When CoBa₂O₄ (space group I4/mmm) is calculated with DFT-r2SCAN, the mass density is 6.29 g/cm^3, the decomposition energy ΔE_d (compound minus competing phases) is 83 meV atom⁻¹, the cohesive energy E_c is 5.09 eV atom⁻¹ and the electronic DOS g(E_F) is 0.10 per eV per atom.

We ran r²SCAN+rVV10 on GaZn₂CuTe₄ (space group I4̄2m) and found that its mass density is 5.83 g/cm^3, its decomposition energy ΔE_d (compound minus competing phases) is 5 meV atom⁻¹ and its cohesive energy E_c is 2.97 eV atom⁻¹.

When defect chalcopyrite Ga₂ZnSe₄ (space group I4̄) is calculated with DFT-r2SCAN, the minimum site-exchange energy of two unlike atoms is 0.33 eV.

We ran r²SCAN+U on Ti₂GdNaO₆ (space group Pmn2₁) and found that its mass density is 5.55 g/cm^3 and its decomposition energy ΔE_d (compound minus competing phases) is 26 meV atom⁻¹.

We ran r²SCAN+rVV10 on TaFeSe₃ (space group P2₁/m) and found that its average volume per atom is 21.9 A^3/atom.

When NaCu3Ru4O12 (space group Im-3) is calculated with DFT-r2SCAN, the average volume per atom is 10.1 A^3/atom. Experiment gives it a volume of 10.16 Å³/atom (diffraction).

When MgB₂C₂ (space group Pnnm) is calculated with DFT-HSE06, the average volume per atom is 9.2 A^3/atom.

We ran DD-r²SCANH with spin-orbit coupling on Rb2O2 (space group Immm) and found that its theoretical VBM–CBM gap is 5.55 eV.

We ran DFT-HSE06 on V₃SrO₉ (space group C222₁) and found that its theoretical VBM–CBM gap is 1.55 eV.

We ran r²SCAN+rVV10 on Al₂Mg₂Se₅ (space group P3̄m1) and found that its mass density is 3.97 g/cm^3, its decomposition energy ΔE_d (compound minus competing phases) is 17 meV atom⁻¹ and its cohesive energy E_c is 3.94 eV atom⁻¹.

We ran r²SCAN+rVV10 on NaScTiO4 (space group Pmc21) and found that its average volume per atom is 10.8 A^3/atom.

We ran DFT-r2SCAN on the (2 1 0) surface plane of InZn₂Zr₂ (space group P4/mbm) and found that its surface energy is 1.53 J/m^2.